Computed values

According to r2SCAN, SnBa₄SiS₈ [Pm, #6] (remark: without LO-TO splitting) has an ω_max(Γ) of 519 1/cm.
At the optB88-vdW level, SrCa2PbTeSe3 [Pm] shows an average volume per atom of 30.2 A^3/atom.
At the r2SCAN level, CaAuF5 [P-1] shows a formation energy of -2.47 eV/atom.
According to PBEsol, Cs2NaIrF6 [Fm-3m] has a formation energy of -2.30 eV/atom.
According to LAK, CsLi2Cl3 [P-4m2] has an average volume per atom of 25.0 A^3/atom.
According to r2SCAN, NbTiGeC [P3̄m1, #164] has a density ρ of 6.755 g/cm³, a mean distance to the closest neighbouring atom of 2.304 Å, a lattice parameter a of 3.154 Å, a c of 12.86 Å and an average Ge-site bond length (12 nearest neighbors) of 2.946 Å.
According to HSE06, Cu₃Ag₅ [P4/mmm, #123] has a compression modulus of 96 GPa.
At the HISS+SOC level, In6GaAlAs8 [R3m] shows a computed minimum direct energy gap of 0.667 eV.
According to r2SCAN, Pt₂NbZn [P4/mmm, #123] (remark: without LO-TO splitting) has an ω_max(Γ) of 229 1/cm.
According to PET-MAD-S 1.6 (machine-learned potential), Mg4InNbO8 [F-43m] (remark: without LO-TO splitting) has an ω_max(Γ) of 792 1/cm.
At the MS-PBEl level, CaZnCuGe2 [I-4m2] shows a formation energy of -0.38 eV/atom.
According to r2SCAN, TaIrCoAl [R3m] has an average volume per atom of 14.3 A^3/atom.
According to PBEsol, Li₅LaF₈ [I4̄m2, #119] (remark: doubtful: the cell is unstable against strain in DFT) has an elastic tensor component C11 of 102.3 GPa, an elastic tensor component C12 of 36.36 GPa, an elastic tensor component C13 of 54.77 GPa, an elastic tensor component C33 of 126.9 GPa and an elastic tensor component C44 of 28.03 GPa.
At the HISS level, Cd₂La₃ [I4/mmm, #139] shows a DOS near EF (about ±0.4 eV) of 0.962 states/eV per atom.
According to r2SCAN+D3(BJ), HfZrSe₂Te₂ [P2/m, #10] has a DOS near EF (about ±0.2 eV) of 0.087 states/eV per atom.
At the HSE06 level, PbMg₂SiPAs₃ [P1, #1] shows an average volume per atom of 25.5 A^3/atom.
At the r2SCAN level, AgNi₂Co [R3̄m, #166] shows a formation energy of 0.22 eV/atom.
According to PBEsol, TlCuGeS₄ [I4̄, #82] has a formation energy of -0.30 eV/atom.
According to LDA, SnAuSb [F4̄3m, #216] has a lowest optical phonon frequency at Γ (imaginary shown as negative) of 96.04 1/cm.
At the vdW-DF2 level, TiZr₃P₂S₄ [Pm, #6] shows a DOS near EF (about ±0.2 eV) of 0.543 states/eV per atom.
At the AM05 level, BaSb₂Al₂O₇ [R32, #155] (-2.4% uniaxial strain along [11-20]) shows a computed minimum direct energy gap of 3.532 eV.
According to r2SCAN, Al₃PtZr₂ [Cmmm, #65] has a lowest optical phonon frequency at Γ (imaginary shown as negative) of 92.49 1/cm.
According to WC, PdIr7Si4 [I-42m] has an average volume per atom of 14.8 A^3/atom.
According to LDA, TaNbCN [P31m, #157] has a computed Eg of 0.00 eV.
In experiments on SnS2 (P-3m1), the band gap is 2.21 eV (single crystal, grown by chemical vapor transport). According to HSE06+D3(BJ), 2H-SnS₂ has a computed Eg of 2.35 eV.
According to PBEsol, Co₃Fe₃Ti₂TaSi₃ [Imm2, #44] has a net spin moment of 0.33 μB per atom.
Measurements on unstrained AlN (P63mc) find a volume of 10.43 Å³/atom (diffraction). According to MEAM (force field), AlN [R3m, #160] (+0.8% uniaxial strain along [0001]) has an average volume per atom of 10.4 A^3/atom.
According to LDA, chalcopyrite AgInSe2 [I-42d] has a lowest optical phonon frequency at Γ (imaginary shown as negative) of 28.07 1/cm.
When unstrained VLuO4 (I41/amd) is measured, the band gap is 3.87 eV (luminescence excitation spectra). According to PBEsol, scheelite VLuO₄ (-0.5% biaxial strain in the (110) plane) has a computed minimum direct energy gap of 2.518 eV.
At the AM05 level, Ti3Sn [Cmcm] shows a DOS near EF (about ±0.2 eV) of 1.122 states/eV per atom.
In the lab, Sc2O2S (P63/mmc) shows a volume of 13.43 Å³/atom (diffraction). At the PBEsol level, Sc₂O₂S [P3̄m1, #164] shows an average volume per atom of 13.2 A^3/atom.
According to PET-OMat-S (machine-learned potential), AgF [P63/mmc] (-1.2% biaxial strain in the (0001) plane) (remark: without LO-TO splitting) has an ω_max(Γ) of 296 1/cm.